formula	space group	method	remark	result	observed
MgCoSn2V3(PO4)6	P1	DFT-HSE06	-	calculated direct band gap 1.74 eV; calculated SOC-corrected band gap 1.74 eV	-
Mg$_{2}$O$_{10}$P$_{2}$U	C2/m, #12	DFT-r2SCAN	-	calculated direct band gap 2.20 eV; calculated SOC-corrected band gap 2.02 eV	-
SrAgBrCl2	P21/m	DFT-HSE06	-	calculated direct band gap 4.28 eV; calculated SOC-corrected band gap 4.18 eV	-
magnesium tungsten oxide (MgWO$_{4}$)	C2/c, #15	DFT-r2SCAN	-	calculated direct band gap 4.18 eV; calculated SOC-corrected band gap 4.05 eV	MgWO4 (P2/c): band gap 4.95 eV (77 K, excitation threshold of thermally stimulated luminescence); MgWO4 (wolframite, monoclinic, P2/c): band gap 4.06 eV
copper aluminum tin selenide (CuAlSnSe$_{4}$)	Imma, #74	DFT-HSE06	-	calculated direct band gap 0.87 eV; calculated SOC-corrected band gap 0.67 eV; calculated minimum direct band gap with spin-orbit coupling 0.74 eV	CuAlSnSe4 (tetragonal): band gap 1.9 eV
lead thulium copper selenide (PbTmCuSe$_{3}$)	Pnma, #62	DFT-HSE06	4f levels left out	calculated direct band gap 2.15 eV	-
BrCs$_{3}$HI	P2$_{1}$/m, #11	DFT-HSE06	-	calculated direct band gap 4.07 eV; calculated SOC-corrected band gap 3.81 eV; calculated minimum direct band gap with spin-orbit coupling 4.06 eV	-
Na3Ca2SbO6	Fddd	DFT-HSE06	-	calculated direct band gap 4.72 eV; calculated SOC-corrected band gap 4.57 eV; calculated minimum direct band gap with spin-orbit coupling 4.72 eV	-